First-principles data

Formula & Space group & System & measured & Functional & Remark & Result \\
\hline
Mo2S3Se & P3m1 & Cl substituting for S (site 1 of 3), 1 in 12 & - & PBEsol & doubtful: it includes the strain energy of another functional's geometry & ΔE_sub 1.14 eV \\
AgSiF6 & P-1 & sheet, 2 layers & - & PBE+D3(BJ) & - & energy of cleavage 0.39 J/m^2 \\
Ag2F & P-3m1 & (10-10) surface, 5.0 Å film & - & PBE & - & DOS near E_F (about ±0.2 eV) 0.176 states/eV per atom \\
NiPd & C2/m, No. 12 & neutral palladium vacancy (V_Pd) (next to 10 Ni and 2 Pd), Ni-rich limit, 24-atom supercell & - & r2SCAN & doubtful: it includes the strain energy of another functional's geometry & formation enthalpy 1.49 eV \\
ordered Al₁.₅Ga₀.₅NP & Pm, No. 6 & - & - & MACE-MPA-0 (machine-learned potential) & - & aggregate compressional wave velocity V_P 7.168 km/s; transverse elastic wave velocity in the polycrystal 3.845 km/s; Debye temperature (elastic) 516.0 K \\
CaSeO4 & I41/a & neutral Se vacancy, 24-atom cell, from the pure elements & - & PET-OMat-S+D3(BJ) (machine-learned potential) & - & formation enthalpy 6.16 eV \\
O₄Sn₃Zn & - & free-standing 2D crystal & - & PBE+D3 & doubtful & CBM depth below vacuum 2.48 eV \\
cubic perovskite potassium nickel trifluoride & - & potassium-site barium (Ba_K), x_Ba = 25% & - & HSE06 & - & highest spin magnetic moment among all atomic sites 1.601 Bohr magnetons \\
TiSSe & P3m1 & sheet, 2 layers & - & PBEsol & doubtful & work function φ 5.59 eV \\
YScAlN3 & P3m1 & (11-20) surface, 8.0 Å film & - & PBEsol & - & ionization potential (IP) 3.21 eV \\
indium antimonide (InSb) & - & (110) facet, 7.0 Å slab & - & PBEsol & doubtful: it includes the strain energy of another functional's geometry & surface formation energy 0.45 J/m^2 \\
hexagonal graphite (carbon) & - & free-standing 2D crystal, 3L & C (P63/mmc): band gap = 0.0 eV (film, 1 layer, electrical transport in field-effect transistors) & HSE06 & - & theoretical bandgap energy 0.00 eV \\